{"compound": "CoGa4Ru2Sc", "space_group": "R-3m", "system": "(11-20) surface plane, 8.5 Å film", "method": "PET-OMat-S (machine-learned potential)", "surface energy [J/m2]": 1.25}
{"compound": "As3S2Sc6Se", "space_group": "C2/m", "system": "neutral Sc-site vacancy (next to 3 As, 2 S and 1 Se), 36-atom cell", "method": "MGGAC", "density of states within about 0.4 eV of the Fermi level [states/eV per atom]": 0.306}
{"compound": "GaPdSc", "space_group": "Pnma", "system": "(001) surface plane, 7.5 Å film", "method": "MACE-MPA-0 (machine-learned potential)", "surface energy [J/m2]": 1.48}
{"compound": "K2CuBr3", "space_group": "Pnma", "system": "neutral K vacancy (7-fold site), 48-atom cell", "method": "optB88-vdW", "net spin moment of the cell [μB]": 0.972, "largest spin moment on one atom [μB]": 0.102}
{"compound": "Ag3SbF12", "space_group": "P-1", "method": "DFT-PBEsol", "lattice constant a [Å]": 5.452, "lattice constant b [Å]": 5.708, "lattice constant c [Å]": 7.978}
{"compound": "CGaTi2", "space_group": "R-3m", "method": "hybrid DFT (HSE06)", "calculated band gap [eV]": 0.00}
{"compound": "VSn2", "space_group": "I4/mcm", "method": "MACE-MPA-0 (machine-learned potential)", "volume [Å³/atom]": 20.3, "lab value": "VSn2 (Fddd): volume 20.24 Å³/atom (diffraction)"}
{"compound": "CdZnS2", "space_group": "Pmn21", "system": "(110) surface, 3.4 Å film", "method": "N12-SX", "electron affinity [eV]": 2.92}
{"compound": "O4SiZn2 phase II", "system": "Rh incorporated on the Si sublattice, 1 in 6", "method": "DFT-PBEsol", "net spin moment of the cell [μB]": 1, "largest spin moment on one atom [μB]": 0.462}
{"compound": "Sr4Te3", "space_group": "R-3m", "method": "hybrid DFT (HSE06)", "remark": "doubtful: it includes the strain energy of another functional's geometry", "formation energy [eV/atom]": -1.62}
{"compound": "Al2Co3Ga2Ir", "space_group": "Pmmm", "method": "DFT (r2SCAN)", "density [g/cm³]": 9.636, "mean distance to the nearest neighbour [Å]": 2.466, "lattice constant a [Å]": 2.923, "lattice constant b [Å]": 4.093, "lattice constant c [Å]": 8.103, "mean distance from Al to its 8 nearest neighbours [Å]": 2.507}
{"compound": "Fe11Si5", "space_group": "Pm-3m", "system": "Cu incorporated on the Si sublattice (site 2 of 3), 1 in 10", "method": "DFT (r2SCAN)", "remark": "doubtful: the cells may be in different spin or electronic states, so their differences needn't come from the stated change", "lattice constant a [Å]": 5.615, "mean distance from the doped site to its 8 nearest neighbours [Å]": 2.499, "change in volume per atom [%]": 4.332}
{"compound": "AcLaS4", "system": "(010) slab, about 8 Å thick (on the ordered crystal's own axes), with Lu for the outermost Ac", "method": "DFT-PBEsol", "mean distance to the nearest neighbour [Å]": 2.490, "height between the outermost atoms [Å]": 5.146, "distance from a replaced site to the nearest atom of the rest of the film [Å]": 2.541}
{"compound": "Co2La6N", "space_group": "C2/m", "system": "(010) surface plane, 5.7 Å film", "method": "hybrid DFT (HSE06)", "work function [eV]": 2.46}
{"compound": "LiO3Re", "space_group": "R3c", "system": "(11-20) surface plane, 5.1 Å film", "method": "HSE12", "remark": "doubtful", "calculated band gap [eV]": 0.28}
{"compound": "fluorite-type Al2Pt", "space_group": "Fm-3m", "system": "Zn incorporated on the Pt sublattice, 25% Zn", "method": "vdW-DF3-opt1", "density of states within about 0.4 eV of the Fermi level [states/eV per atom]": 0.352}
{"compound": "ordered In0.2Al0.8P0.8As0.2", "space_group": "R3m", "system": "(11-20) surface plane, 5.9 Å film", "method": "hybrid DFT (HSE06)", "calculated smallest direct gap [eV]": 1.146}
{"compound": "ordered Hf0.4Zr0.6Se2", "space_group": "P-1", "system": "As incorporated on the Se sublattice (site 3 of 5), 1 in 20", "method": "HSE06+D3(BJ)", "remark": "doubtful: it includes the strain energy of another functional's geometry", "substitution energy [eV]": 2.44}
{"compound": "V2In", "space_group": "I4/mmm", "method": "DFT-PBEsol", "density of states within about 0.2 eV of the Fermi level [states/eV per atom]": 0.705, "mean Fermi velocity [10⁵ m/s]": 3.465, "shear modulus (Hill average) [GPa]": 90.95, "Young's modulus (Hill average) [GPa]": 226.2, "elastic constant C11 [GPa]": 248.4, "elastic constant C12 [GPa]": 118.5}
{"compound": "Sn2Sr3Zn2", "space_group": "Immm", "system": "(010) surface plane, 12.0 Å film", "method": "DFT-PBEsol", "work function [eV]": 3.38}
{"compound": "In3Ga2Te5", "space_group": "C2/m", "system": "(100) surface, 10.9 Å film", "method": "DFT (r2SCAN)", "remark": "doubtful", "density of states within about 0.2 eV of the Fermi level [states/eV per atom]": 0.212}
{"compound": "BrC2N2NiRb", "space_group": "I4/mmm", "system": "neutral Rb-site vacancy, 28-atom cell, from the pure elements", "method": "DFT (r2SCAN)", "formation energy [eV]": 4.22}
{"compound": "Bi3O7Ta", "space_group": "C222_1", "system": "Mo incorporated on the Ta sublattice, 1 in 4", "method": "SOGGA", "net spin moment of the cell [μB]": 0.999}
{"compound": "In2GaAl4As7", "space_group": "R3m", "system": "neutral In vacancy (site 1 of 2), 42-atom cell, from the pure elements", "method": "DFT (r2SCAN)", "remark": "doubtful", "formation energy [eV]": 3.34}
{"compound": "MgZn3SeTe3", "space_group": "Cm", "system": "neutral Mg interstitial, 32-atom cell, from the pure elements", "method": "DFT (LDA)", "remark": "doubtful: it includes the strain energy of another functional's geometry", "formation energy [eV]": 0.31}
{"compound": "Hf3TaNi2", "space_group": "Fmm2", "system": "(110) surface, 4.4 Å film", "method": "hybrid DFT (HSE06)", "remark": "doubtful: it includes the strain energy of another functional's geometry", "surface energy [J/m2]": 2.10}
{"compound": "BeCd3Te4", "space_group": "I-42m", "system": "(100) surface plane, 15.7 Å film", "method": "vdW-DF3-opt2", "electron affinity [eV]": 4.89}
{"compound": "F2NP", "space_group": "Cmc2_1", "system": "As incorporated on the P sublattice, 1 in 8", "method": "HSE06+D3", "lattice constant a [Å]": 8.576, "lattice constant b [Å]": 5.308, "lattice constant c [Å]": 4.984, "mean distance from the doped site to its 4 nearest neighbours [Å]": 1.695, "change in volume per atom [%]": 1.781}
{"compound": "BaCuGa2", "space_group": "Cmcm", "method": "DFT-PBEsol", "lowest optical phonon at the zone centre (negative if imaginary) [cm⁻¹]": 56.05}
{"compound": "Pd4Te", "space_group": "P-42_1c", "method": "PBEsol+DMFT", "largest lasting moment of a d shell in the paramagnet [μB]": 0.012, "largest instantaneous moment of a d shell [μB]": 0.648, "mass enhancement of the quasiparticles": 1.053}
{"compound": "O13Rb2Ti6", "space_group": "C2/m", "system": "neutral Ti-site vacancy (site 2 of 3), 42-atom cell", "method": "DFT-PBEsol", "net spin moment of the cell [μB]": 4, "largest spin moment on one atom [μB]": 1.123}
{"compound": "LuBiO4", "space_group": "P2/c", "system": "(001) surface, 5.4 Å film", "method": "vdW-DF2", "electron affinity [eV]": 6.29}